Calculated properties

* SnGeSi2 (Pna21), (011) surface: r²SCAN surface energy 1.17 J/m²
* AlBO3 (C2/c): r2SCAN, of the electrons alone, at long wavelengths birefringence 0.063, refractive index 1.595
* RhSn3 (Cmce): r²SCAN bulk modulus 87 GPa
* Gd2Sn2O7 (Fd-3m): r²SCAN net moment 0.00 μB per atom
* Ca2S4Sn (Pnma), temperature: 300: Boltzmann equation in PET-MAD, on a structure that the potential relaxed and DFT didn't mean lattice thermal conductivity at 300 K by the Boltzmann equation in a learned potential 3.36 W/(m K), lattice thermal conductivity in its best direction at 300 K by the Boltzmann equation in a learned potential 4.07 W/(m K), lattice thermal conductivity in its worst direction at 300 K by the Boltzmann equation in a learned potential 2.47 W/(m K), ratio of the best direction's lattice thermal conductivity to the worst's at 300 K by the Boltzmann equation in a learned potential 1.65, mean lattice thermal conductivity with one isotope of each element at 300 K by the Boltzmann equation in a learned potential 3.40 W/(m K), mean width of the phonons, as a share of their frequency, at 300 K by the Boltzmann equation in a learned potential 1.62 %
* InAl4BiSb4 (R3m): HSE06+D3 energy of formation -0.11 eV per atom
* O5Ta2 (Pmmn), temperature: 300: r²SCAN lattice thermal conductivity along c at 300 K by the Boltzmann equation in r2SCAN 17.25 W/(m K) [measured: O5Ta2 (phase not stated): thermal conductivity = 0.12 W/(m K) (cross-plane, 0.5-2.0 um sputtered film on silicon)]
* antiperovskite Ca3NTl: r²SCAN density 4.73 g/cm³, energy above competing phases 27 meV/atom, cohesive energy 3.39 eV/atom, states at Fermi level 0.55 per eV per atom
* RuTe2 (Pa-3), temperature: 600: scattering in proportion to the density of states in r2SCAN with spin-orbit coupling Seebeck coefficient without doping at 600 K, with scattering in proportion to the density of states -177 μV/K
* gamma-O7Si2Y2 (P21/c): Boltzmann equation in r2SCAN share of the lattice thermal conductivity that is tunnelling between modes at 300 K by the Boltzmann equation in r2SCAN 6.47 %, ratio of the best direction's lattice thermal conductivity to the worst's at 300 K by the Boltzmann equation in r2SCAN 1.23, lattice thermal conductivity in its worst direction at 300 K by the Boltzmann equation in r2SCAN 5.33 W/(m K), mean width of the phonons, as a share of their frequency, at 300 K by the Boltzmann equation in r2SCAN 1.78 %, mean lattice thermal conductivity at 300 K by the Boltzmann equation in r2SCAN 5.87 W/(m K) [measured: O7Si2Y2 (C2/m): thermal conductivity = 6.3 W/(m K) (polycrystal, 295 K, steady-state thermoreflectance)]
* CPa2Pb (P63/mmc): r²SCAN density 13.12 g/cm³, energy above competing phases -32 meV/atom, cohesive energy 6.19 eV/atom, states at Fermi level 0.55 per eV per atom
* RbTe2Y (P63/mmc), (10-12) slab: r²SCAN surface energy 0.39 J/m²
* BiLaO4 (C2/c): DD-r2SCANH with spin-orbit coupling computed band gap 2.75 eV
* CdCuO2 (P4/mmm), carriers: holes: HSE06 with spin-orbit coupling where it matters, averaged at 300 K (remark: without spin-orbit coupling) mean hole mass in HSE06 0.74 mₑ
* Nb4O11Ti2V4 (C2/m): r2SCAN+U volume 11.0 Å³ per atom
* H9Li2Ni6Rh (P-31m): r²SCAN volume 6.6 Å³ per atom
* Fe5Sb4Ti4 (P-43m): r²SCAN shear modulus 62 GPa, Young's modulus 159 GPa
* HfO3Ti2 (P-6): r2SCAN+U largest atomic moment 0.70 μB, magnetisation 0.00 T
* CaGa4O7 (C2/c): r2SCANh net moment 0.00 μB per atom
* PbPtS3 (Pnma), temperature: 600, bands: hse06, carriers: electrons, doping: 19: phonons at Γ and the response to a field (r2SCAN+rVV10) static permittivity, as AMSET was given it 26.9, polar phonon's effective energy 14 meV
* Ba4Pt (R-3m): r2SCAN+rVV10 largest atomic moment 0.14 μB, magnetisation 0.00 T, size of the spin polarisation at Fermi level 19 %
* GeO6Sb3 (P21): r²SCAN net moment 0.00 μB per atom
* AgGe2P3 (Cmc21): HSE06+D3 volume 20.1 Å³ per atom
* O9Pb3W2 (C2): r2SCANh volume 14.5 Å³ per atom